Bi$_3$La$_2$Cs$_3$ [Pmmn]; r2SCAN+rVV10; volume 49 Å3/atom
NiCs$_3$O$_4$ [Pnma]; r2SCAN+U; volume 23 Å3/atom
MgNaN [P4/nmm]; r2SCANh; volume 13 Å3/atom
GaPtIrMg [F$\bar{4}$3m]; DFT (PBE); volume 15 Å3/atom
PtNi$_2$Hf [P4/mmm]; DFT (r2SCAN); volume 14 Å3/atom
AuBe5 [F-43m]; DFT (r2SCAN); volume 9 Å3/atom; vs experiment: volume = 9.44 Å³/atom (diffraction)
RaFrF$_3$ [R$\bar{3}$c]; r2SCAN+rVV10; volume 26 Å3/atom
IrYSi [P2$_1$3]; DFT (PBE); volume 20 Å3/atom
Hf$_2$Li$_2$Cs$_3$Cl$_{13}$ [C2]; r2SCAN+rVV10; volume 28 Å3/atom
BaTeO$_3$ [P2$_1$/m]; DFT (r2SCAN); volume 19 Å3/atom; vs experiment: volume = 18.76 Å³/atom (diffraction)
NbFeCsO$_4$ [I$\bar{4}$]; r2SCAN+rVV10; volume 21 Å3/atom
YLiF$_4$ [I4$_1$/a]; PBE0; volume 12 Å3/atom; vs experiment: volume = 11.93 Å³/atom (diffraction)
NbAgK$_2$S$_4$ [I$\bar{4}$]; r2SCAN+rVV10; volume 27 Å3/atom; vs experiment: NbAgK2S4 (Fddd): volume = 27.62 Å³/atom (diffraction)
As$_4$S$_7$ [P2$_1$]; r2SCAN+D4; volume 30 Å3/atom
Na3Bi [Fm-3m]; r2SCAN+rVV10; volume 27 Å3/atom
marcasite-type OsAs$_2$; DFT (r2SCAN); volume 17 Å3/atom; vs experiment: volume = 16.66 Å³/atom (298 K, diffraction)
WSn$_3$O$_6$ [R3m]; DFT (r2SCAN); volume 18 Å3/atom
HgTl$_2$S$_2$ [Ibam], NM calculation; r2SCAN+rVV10; volume 28 Å3/atom
KLiZnS2 [I-4m2]; r2SCAN+rVV10; volume 20 Å3/atom
OsNaO$_3$ [R$\bar{3}$]; r2SCAN+rVV10; volume 12 Å3/atom
CrThAsO [P4/nmm]; DFT (r2SCAN); volume 18 Å3/atom
ZnZrB$_2$O$_6$ [R$\bar{3}$]; hybrid DFT (HSE06); volume 10 Å3/atom
K2W3Mo3Te6 [P-6], no spin; r2SCAN+rVV10; volume 35 Å3/atom
V$_6$SeS$_{11}$ [Pm]; r2SCAN+rVV10; volume 18 Å3/atom
FeO [P4/nmm]; DFT (r2SCAN); volume 10 Å3/atom; vs experiment: FeO (R-3m): volume = 10.04 Å³/atom (12 K, diffraction)
CuK$_3$O$_3$ [P6$_3$/m]; DFT (r2SCAN); volume 20 Å3/atom
AgCs$_2$H$_3$ [C2/m]; DFT (r2SCAN); volume 26 Å3/atom
TaCsSe$_3$ [Pna2$_1$]; r2SCAN+rVV10; volume 30 Å3/atom
NiSbS [P213]; DFT (PBE); volume 18 Å3/atom; vs experiment: volume = 17.41 Å³/atom (diffraction)
TiMgF$_6$ [Fm$\bar{3}$m]; hybrid DFT (HSE06); volume 14 Å3/atom
IrBiSe [P2$_1$3]; DFT (r2SCAN); volume 21 Å3/atom
Ge [Ia-3]; DFT (r2SCAN); volume 21 Å3/atom; vs experiment: Ge (Fd-3m): volume = 22.64 Å³/atom (298 K, diffraction)